Calculated properties

According to PBEsol, a neutral Cu-on-Hg antisite in Zr4CuHg (P4/mmm) (24-atom cell, from the pure elements) (remark: doubtful: it includes the strain energy of another functional's geometry) has a formation energy of 1.13 eV.
At the PBE level, neutral silicon on the cobalt site (SiCo) in gamma-cobalt(II) orthosilicate (supercell size: 28 atoms) shows a spin polarisation near the Fermi level of -99.85 %, a net spin moment of the cell of 19 μB and a largest spin moment on one atom of 2.464 μB.
At the PET-OMat-S (machine-learned potential) level, Ag2As2S3Se3 (Cm) shows a formation energy of 0.01 eV per atom.
At the r2SCAN level, a neutral oxygen interstitial ($\mathrm{O_{i}}$) in BST50 (Cm, #8) (pure-element reservoirs, 30-atom supercell) (remark: doubtful: it includes the strain energy of another functional's geometry) shows a formation energy of 1.96 eV.
According to PW91, Na$_2$MgCl$_4$ (Pbam, #55) has a computed band gap of 5.10 eV.
At the PBE level, the (010) surface of W3MoSi8 (Cmmm) (7.9 Å film) shows a mean distance to the nearest neighbour of 2.554 Å, a distance between the film's outermost nuclei of 6.388 Å and a shortest distance between two atoms of 2.533 Å.
According to PBE, B11 TiAu (P4/nmm, #129) has a lattice constant a of 3.347 Å and a lattice constant c of 6.113 Å. Experimentally, it has a = 3.335, c = 6.028 Å.
At the PBE0@PBE level, the (110) surface of vacancy-ordered double perovskite Cs2PtBr6 (Fm-3m) (7.5 Å film) shows an ionization energy of 7.65 eV.
At the PET-MAD-S 1.6 (machine-learned potential) level, a neutral hafnium vacancy defect (VHf) (site 3 of 3) in Hf$_3$Zr$_4$Sn (Pmm2, #25) (pure-element reservoirs, 32-atom supercell) shows a formation energy of 2.51 eV.
According to revPBE, the (010) surface of ordered GeS$_{0.5}$Te$_{0.5}$ (Cm, #8) (4.0-Å-thick slab) has a computed band gap of 1.13 eV.
At the PBE level, a (001) film of MnB (about 8 Å thick, with Co for the outermost Mn) shows a work function of 4.98 eV.
At the r2SCAN level, a neutral Mg vacancy (site 1 of 4) in Ca2Mg4AsBi3 (P3m1) (30-atom cell) shows a mean outward shift of the defect site's first shell of neighbours of -0.110 Å and a largest shift of a host atom of 0.200 Å.
According to PBE+D3(BJ), InGa3Se3S (P3m1) has a bulk modulus of 30 GPa.
According to PBE, sphalerite-type cadmium selenide has a lattice constant a of 6.201 Å, a density of 5.331 g/cm³, a mean distance to the nearest neighbour of 2.685 Å and a mean distance from Se to its 4 nearest neighbours of 2.685 Å. Experiment gives it a = 6.1 Å (zincblende) and a density of 5.66 g/cm³ (zinc blende).
At the PBE+D3(BJ) level, a chlorine dopant on a selenium site (ClSe) in Ta$_3$NbS$_7$Se (P3m1, #156) (1 in every 4 substituted) shows a substitution energy of -1.07 eV.
At the PET-OMAD-S+D3(BJ) (machine-learned potential) level, ordered ZnSe$_{0.5}$S$_{0.5}$ (P-4m2, #115) shows a volume of 20.1 Å³ per atom.
According to PBE+D3(BJ), a neutral Se-on-W antisite in WMoSe4 (P-3m1) (36-atom cell) has a mean outward shift of the defect site's first shell of neighbours of 0.127 Å and a largest shift of a host atom of 0.179 Å.
According to rev-vdW-DF2, an aluminum dopant on a molybdenum site (AlMo) in NbMoSe$_2$Te$_2$ (P3m1, #156) (1 in every 4 substituted) has a lattice constant a of 3.539 Å, a lattice constant c of 13.48 Å, a mean distance from the doped site to its 6 nearest neighbours of 2.763 Å and a change in volume per atom of 2.719 %.
At the PET-OMat-S (machine-learned potential) level, the (001) surface of rock-salt yttrium antimonide (9.2-Å-thick slab) shows a surface energy of 0.53 J/m².
According to SevenNet-l3i5 (machine-learned potential), AgFeAs (P4/nmm, #129) (remark: doubtful: it relaxed to a cell whose proportions differ from the given one's by over 8%) has an elastic constant C44 of 12.30 GPa and a Poisson's ratio (Hill average) of 0.436.
At the PBEsol level, a 2D form of ZrTiTe$_2$P shows a work function of 5.03 eV.
At the r2SCAN+D3(BJ) level, the (0001) surface of Lu (P63/mmc) (10.7 Å film) shows a work function of 3.52 eV. When Lu (P63/mmc) is measured, the work function is 3.3 eV (experimental value quoted from Michaelson's 1977 compilation).
At the PW91 level, the (001) surface of WSBr (F-43m, #216) (5.0-Å-thick slab) shows a computed band gap of 0.27 eV.
At the PBEsol level, MoRu$_3$ (P6$_3$/mmc, #194) shows a density of states within about 0.4 eV of the Fermi level of 0.975 states/eV per atom.
According to HSE06, Au3Y3Se5S (R3) (remark: doubtful: it includes the strain energy of another functional's geometry) has an energy of mixing from AuYS2 and AuYSe2 in the P3m1 structure of -18.21 meV/atom.
At the SevenNet-l3i5 (machine-learned potential) level, a phosphorus dopant on a silicon site (PSi) in zinc-blende Si$_{0.5}$Ge$_{0.5}$ (F-43m, #216) (1 in every 16 substituted) shows a substitution energy of 0.18 eV.
According to PBE, a (11-20) film of MgZnO2 (about 8 Å thick ({110} on the underlying cubic axes), with Sn for the outermost Mg) has an ionization energy of 5.27 eV.
According to vdW-DF, a 2D form of rhombohedral tungsten disulphide (2 ML) has a computed smallest direct gap of 1.665 eV. When bulk WS2 (3R, R3m) is measured, the smallest direct gap is 2.06 eV (77 K, A exciton transition energy, exciton binding not added).
According to LDA, the (010) surface of BaSrCuO3 (Imm2) (4.0 Å film) (remark: doubtful: it includes the strain energy of another functional's geometry) has a surface energy of 1.13 J/m².
According to rev-vdW-DF2, Sn2Ge2S3Te (Pm) has a computed band gap of 0.40 eV.
According to PBEsol, neutral aluminum on the iron site (AlFe) (next to 4 Al and 4 Fe) in D03 triiron aluminide (supercell size: 32 atoms) has a mean outward shift of the defect site's first shell of neighbours of 0.066 Å and a largest shift of a host atom of 0.092 Å.
According to PET-MAD-S 1.6 (machine-learned potential), niobium diarsenide (C2/m, #12) has a volume of 18.4 Å³ per atom. Measurements on NbAs2 (C2/m) find a volume of 18.01 Å³/atom (295 K, diffraction).